Calculated properties

compound, space group, system, theory, result, expt.
K₂ZrF₆, No. 15, -, r²SCAN+SOC, volume per atom 14 A^3/atom, "volume 14.49 Å³/atom (295 K, diffraction)"
Ag4Cu5, P3m1, "Au substituting for Ag (site 3 of 4), 25% Au", PBEsol+D3(BJ), N(E) within ~0.4 eV of E_F 0.283 states/eV per atom, -
Ti₃CuAl₂ (001) surface, No. 10, film 13.7 angstroms in thickness, rev-vdW-DF2, N(E) within ~0.2 eV of E_F 1.159 states/eV per atom, -
TiNi5As, P4/mmm, -, rev-vdW-DF2, N(E) within ~0.4 eV of E_F 0.522 states/eV per atom, -
cubic Laves phase NbCo₂, -, -, PBEsol+DMFT, theoretical energy gap 0.0 eV, "band gap 0 eV (MgCu2 type, a metal, no gap)"
Nb2Pt, P4/nmm, -, vdW-DF3-opt2, N(E) within ~0.4 eV of E_F 0.844 states/eV per atom, -
SrLa₂RuO₆, No. 148, "V_O⁰, pure-element reservoirs, 30-atom supercell", DFT (r2SCAN), ΔE_f 4.5 eV, -
Y₂PtAl₆Ge₄, No. 166, "V_Pt⁰, simulation box of 52 atoms", r²SCAN+SOC, N(E) within ~0.4 eV of E_F 0.235 states/eV per atom, -
SrRhAuGa₂ (110) surface, No. 129, film 4.4 angstroms in thickness, DFT (r2SCAN), N(E) within ~0.2 eV of E_F 0.538 states/eV per atom, -
V₇Cr, No. 139, "Nb_Cr, substitution level 1/4", DFT-PBEsol, energy of substitution 0.5 eV, -
Hf2TiTe6, P-31m, -, rev-vdW-DF2, volume per atom 29 A^3/atom, -
CuAu-ordered CuInS₂, -, "Si_In, substitution level 1/8", PET-OMat-S (machine-learned potential), energy of substitution 0.9 eV, -